Simulation summary

| Crystal | Space group | Case | Functional | Result | experimental value |
|---|---|---|---|---|---|
| Ga3PAs2 | Cm | [001] axis strained uniaxially by -2.4% | GFN1-xTB (tight binding) | mean atomic volume 23.2 A^3/atom | - |
| ZnGeO2 | P4mm | lattice fixed to that of SnGeO2 | DFT (PBE) | average electron effective mass 0.61 m₀ | - |
| SnPb5S4Se2 | C2/m | - | PET-OMAD-S (machine-learned potential) | heat of formation -0.52 eV atom⁻¹ | - |
| Ca3MnO4 | C2/m | +1% biaxial strain in the (010) plane | LDA+U | magnetization M 0.62 μB per atom | - |
| ZnLiPS4 | I-4 | external pressure of 1 GPa | DFT (r2SCAN) | calculated Eg 3.04 eV | ZnLiPS4 (I-4) at ambient pressure: band gap 3.38 eV (powder, optical gap) |
| Co4CdMgO6 | P3m1 | - | CHGNet 0.3.0 (machine-learned potential) | mean atomic volume 13.0 A^3/atom | - |
| CoFe3Cs4F12 | R-3m | - | PBE+U | magnetization M 0.45 μB per atom | - |
| MgZn4S4Se | R3m | +3% uniaxial strain along [0001] | DFT (PBE) | mean atomic volume 21.7 A^3/atom | - |